Simulation summary

- BaZnIn (No. 12): N12 (remark: doubtful: it includes the strain energy of another functional's geometry) formation energy -0.25 eV/atom
- Ir3Zn2 (No. 166): PBEsol V/N 13.8 Å3/atom
- ordered Cd0.75Mg0.25Se0.625Te0.375 (No. 156): HSE06 theoretical bandgap energy 1.12 eV
- Cu2CdGeS2Te2 (No. 42): HSE06 V/N 24.3 Å3/atom
- Sr2CaBi2 (No. 36): SevenNet-0 (machine-learned potential) (remark: without LO-TO splitting) highest optical phonon frequency at Γ 160 cm⁻¹
- C16H6F4N2O2 (No. 14), under an applied pressure of 6 GPa: r2SCAN+D3(BJ) lowest zone-centre optic mode frequency (negative when imaginary) 61.68 cm⁻¹
- C10H14FeN4O12 (No. 2), under an applied pressure of 4 GPa: LDA net magnetic moment μ 0.10 μ_B/atom
- Ni2Au (No. 164): LDA lowest zone-centre optic mode frequency (negative when imaginary) 79.93 cm⁻¹
- ordered MnAl0.5In0.5 (No. 123): HSE06 (remark: without LO-TO splitting) highest optical phonon frequency at Γ 230 cm⁻¹
- AuC4P3 (Ima2): r2SCAN+D3(BJ) V/N 18.9 Å3/atom
- Cr3Nb7 (C2/m): SevenNet-l3i5 (machine-learned potential) (remark: doubtful: it relaxed to a cell whose proportions differ from the given one's by over 8%) isotropic shear modulus μ (Hill approximation) 36.74 GPa, E_VRH 102.8 GPa, VRH Poisson's ratio 0.399, longitudinal sound velocity vl (polycrystalline) 5.240 km/s, speed of sound (shear waves, polycrystal) 2.147 km/s, θD^el 282.5 K
- Co3Pt2Cu (No. 12), -2.25% biaxial strain parallel to (001): optPBE-vdW DOS within ~0.2 eV of EF 0.855 states/eV per atom, spin polarization around the Fermi energy -62.48 %, highest spin magnetic moment among all atomic sites 1.773 μ_B
- vacancy-ordered double perovskite rubidium hexachlorostannate(IV) (No. 225): PET-OMat-S (machine-learned potential) V/N 31.7 Å3/atom [lab value: volume 28.94 Å³/atom (diffraction)]
- KMgCuS2 (No. 13): PBEsol+D3(BJ) theoretical smallest direct gap 2.445 eV
- USn (No. 166), [0001] axis strained uniaxially by +1.6%: r2SCAN V/N 24.1 Å3/atom
- Hf2GaN (R-3m): r2SCAN cell parameter a 3.196 Å, lattice constant c 20.72 Å, density 11.98 g/cm³, average distance from each atom to its closest neighbor 2.393 Å, shortest N–neighbor distance in the first coordination shell 2.235 Å, longest N–X distance (X = first-shell neighbor) 2.235 Å